{"compound": "Sc₂AlN₃", "space_group": "#139", "method": "GGA-PBEsol", "second-order elastic constant C44 [GPa]": 182.9, "Poisson's ratio (Voigt–Reuss–Hill average)": 0.195, "speed of sound (longitudinal, polycrystalline) [km s⁻¹]": 10.18, "vt (polycrystal) [km s⁻¹]": 6.264, "Debye temperature ΘD from the average sound velocity [K]": 943.5}
{"compound": "ordered Cd₀.₇₅Zn₀.₂₅Te", "space_group": "#156", "method": "PET-OMat-S (machine-learned potential)", "second-order elastic constant C44 [GPa]": 12.70}
{"compound": "ordered CGe₂.₅Si₂.₅", "space_group": "#156", "method": "PET-OMat-S (machine-learned potential)", "second-order elastic constant C44 [GPa]": 47.12, "Poisson's ratio (Voigt–Reuss–Hill average)": 0.242, "speed of sound (longitudinal, polycrystalline) [km s⁻¹]": 6.012, "vt (polycrystal) [km s⁻¹]": 3.505, "Debye temperature ΘD from the average sound velocity [K]": 438.8}
{"compound": "HfMoS₄", "space_group": "#187", "method": "DFT-LDA", "second-order elastic constant C44 [GPa]": 11.36}
{"compound": "fcc ruthenium", "method": "optB88-vdW", "second-order elastic constant C44 [GPa]": 239.2, "Poisson's ratio (Voigt–Reuss–Hill average)": 0.252, "speed of sound (longitudinal, polycrystalline) [km s⁻¹]": 6.776, "vt (polycrystal) [km s⁻¹]": 3.903, "Debye temperature ΘD from the average sound velocity [K]": 536.6, "measured": "Ru (A3, P63/mmc): Debye temperature = 580 K; Ru (P63/mmc): longitudinal speed of sound = 6.78 km/s (single crystal, 295 K); Ru (hcp, P63/mmc): Poisson's ratio = 0.25 (298 K, annealed), transverse speed of sound = 3740 m/s, or 3.74 km/s"}
{"compound": "YAlN2", "space_group": "P4/mmm", "method": "PET-OMat-S (machine-learned potential)", "second-order elastic constant C44 [GPa]": 144.8}
{"compound": "ordered Sn₀.₅Ge₀.₂₅Si₀.₂₅", "space_group": "#156", "method": "PET-OMat-S (machine-learned potential)", "second-order elastic constant C44 [GPa]": 26.99, "Poisson's ratio (Voigt–Reuss–Hill average)": 0.231, "Vickers hardness (empirical model) [GPa]": 4.762, "speed of sound (longitudinal, polycrystalline) [km s⁻¹]": 4.312, "vt (polycrystal) [km s⁻¹]": 2.552, "Debye temperature ΘD from the average sound velocity [K]": 274.0}
{"compound": "K3NaS2O8", "space_group": "P-3m1", "method": "SevenNet-0+D3(BJ) (machine-learned potential)", "second-order elastic constant C44 [GPa]": 17.62, "Poisson's ratio (Voigt–Reuss–Hill average)": 0.260, "speed of sound (longitudinal, polycrystalline) [km s⁻¹]": 4.896, "vt (polycrystal) [km s⁻¹]": 2.787, "Debye temperature ΘD from the average sound velocity [K]": 377.3}
{"compound": "CuScHfTiO6", "space_group": "R3", "method": "SevenNet-l3i5 (machine-learned potential)", "second-order elastic constant C44 [GPa]": 40.60, "Poisson's ratio (Voigt–Reuss–Hill average)": 0.339, "speed of sound (longitudinal, polycrystalline) [km s⁻¹]": 5.828, "vt (polycrystal) [km s⁻¹]": 2.878, "Debye temperature ΘD from the average sound velocity [K]": 423.0}
{"compound": "Ga₅AlN₆", "space_group": "#146", "method": "PET-OMat-S (machine-learned potential)", "second-order elastic constant C44 [GPa]": 100.8, "Poisson's ratio (Voigt–Reuss–Hill average)": 0.226, "Vickers hardness (empirical model) [GPa]": 17.34, "speed of sound (longitudinal, polycrystalline) [km s⁻¹]": 7.682, "vt (polycrystal) [km s⁻¹]": 4.569, "Debye temperature ΘD from the average sound velocity [K]": 666.1}
{"compound": "Co₂NI", "space_group": "#115", "method": "GGA-PBE", "second-order elastic constant C44 [GPa]": -8.95}
{"compound": "InTlNSb", "space_group": "P3m1", "method": "PET-OMat-S (machine-learned potential)", "second-order elastic constant C44 [GPa]": 0.45, "Poisson's ratio (Voigt–Reuss–Hill average)": 0.433}
{"compound": "Pb3Si", "space_group": "P63mc", "method": "PET-OMat-S (machine-learned potential)", "second-order elastic constant C44 [GPa]": 7.70, "Poisson's ratio (Voigt–Reuss–Hill average)": 0.423, "speed of sound (longitudinal, polycrystalline) [km s⁻¹]": 2.168, "vt (polycrystal) [km s⁻¹]": 0.793, "Debye temperature ΘD from the average sound velocity [K]": 80.62}
{"compound": "Hg₂ZnS₂Se", "space_group": "#156", "method": "PET-OMAD-S (machine-learned potential)", "second-order elastic constant C44 [GPa]": 17.34, "Poisson's ratio (Voigt–Reuss–Hill average)": 0.358, "speed of sound (longitudinal, polycrystalline) [km s⁻¹]": 3.447, "vt (polycrystal) [km s⁻¹]": 1.620, "Debye temperature ΘD from the average sound velocity [K]": 187.6}
{"compound": "ordered TlBr₀.₅Cl₀.₅", "space_group": "#123", "method": "PET-MAD-S 1.6 (machine-learned potential)", "second-order elastic constant C44 [GPa]": 6.48, "Poisson's ratio (Voigt–Reuss–Hill average)": 0.325, "speed of sound (longitudinal, polycrystalline) [km s⁻¹]": 2.179, "vt (polycrystal) [km s⁻¹]": 1.109, "Debye temperature ΘD from the average sound velocity [K]": 118.7}
{"compound": "TiSiS₄", "space_group": "#115", "method": "SevenNet-l3i5+D3(BJ) (machine-learned potential)", "second-order elastic constant C44 [GPa]": 8.21, "Poisson's ratio (Voigt–Reuss–Hill average)": 0.267}